Compound; Symmetry; Case; Method; Remark; Volume [Å³/atom]; experiment
Ag2SrF8; I422; -; r2SCAN; -; 15.8; -
ordered EuZnSi0.5Ge0.5; P-6m2; -; PET-OMat-S (machine-learned potential); -; 22.6; -
ZrScMg; I4mm; -; HSE06; -; 23.6; -
Ag7Cu; Fm-3m; -1% biaxial strain in the (100) plane; GFN1-xTB (tight binding); -; 18.2; -
CuCo2Zr3; P4/mmm; -; EAM (force field); -; 16.1; -
C4H8I4Sn; P-421c; +1.5% biaxial strain in the (110) plane; MACE-MPA-0+D3(BJ) (machine-learned potential); doubtful: it relaxed to a cell whose proportions differ from the given one's by over 8%; 18.6; unstrained C4H8I4Sn (P-421c): volume = 19.25 Å³/atom (298 K, diffraction)
NaLaTi2O6; P4/mmm; -; PBEsol; -; 11.6; -
double perovskite OsNiBa2O6; -; -; SevenNet-0 (machine-learned potential); -; 13.6; OsNiBa2O6 (P-3m1): volume = 13.36 Å³/atom (diffraction)
Cs2CaPb2Te4; C2/m; -; PBEsol; -; 39.4; -
Sc4Ca2SrO9; R32; -; MACE-MPA-0+D3(BJ) (machine-learned potential); -; 13.2; -
In3Pt7; C2/m; -0.8% uniaxial strain along [010]; PBEsol; -; 16.2; -
TaPt6Pb; Cmmm; P4/mmm order; PET-OMat-S (machine-learned potential); -; 16.9; -
ordered CuIn0.5Ga0.5S2; I-42m; at 6 GPa; HSE06; -; 18.8; -
AlIrMnNb; F-43m; -; PBEsol; -; 13.9; -
RhFe3Si4; R3; -; HSE06; doubtful; 11.9; -
InSe; I4/mmm; -2% biaxial strain in the (110) plane; r2SCAN; -; 24.3; -
ordered PbS0.2Te0.4Se0.4; Imm2; +0.5% uniaxial strain along [010]; PET-OMAD-S (machine-learned potential); -; 30.0; -
ZrTiPt10; C2/m; -; EAM (force field); -; 15.9; -
BaSbTe2F; P21/c; -; r²SCAN+D3(BJ); -; 31.9; -
ScBN2; P3m1; -; PET-OMat-S (machine-learned potential); -; 10.3; -
ZnHg2BeTe4; R3m; -; PBEsol; -; 29.7; -
C11H12FAtN4O3; P1; -; r²SCAN+D3(BJ); doubtful: the cell isn't fully relaxed; 10.1; -
Pd3La; P63/mmc; -; LDA; -; 17.5; Pd3La (Pm-3m): volume = 18.98 Å³/atom (diffraction)
CuAu; Pm-3m; -1.2% biaxial strain in the (001) plane; SG4; -; 14.2; unstrained CuAu (P4/mmm): volume = 14.39 Å³/atom (diffraction)
Ti4MnPd3; P4/mmm; -; PBEsol; -; 14.5; -
BiLaRb2S4; P2/m; at 2 GPa; HSE06; -; 28.4; -
Ga2Al4P3Sb3; P-4m2; -3.6% biaxial strain in the (001) plane; PBEsol; -; 23.4; -
PbSn3Te4; Pm-3m; -; TM; -; 31.7; -
Ni3Pt3GeSi2; I-4m2; at 4 GPa; MACE-MPA-0 (machine-learned potential); -; 14.3; -
In3Ti2; P4/m; -; HISS; -; 19.5; -
ordered Ga1.5Al0.5NSb; Pm; -; PET-OMat-S (machine-learned potential); -; 19.3; -
cadmium metasilicate; P21/c; -; PET-OMat-S+D3(BJ) (machine-learned potential); -; 13.0; volume = 12.62 Å³/atom (293 K, diffraction)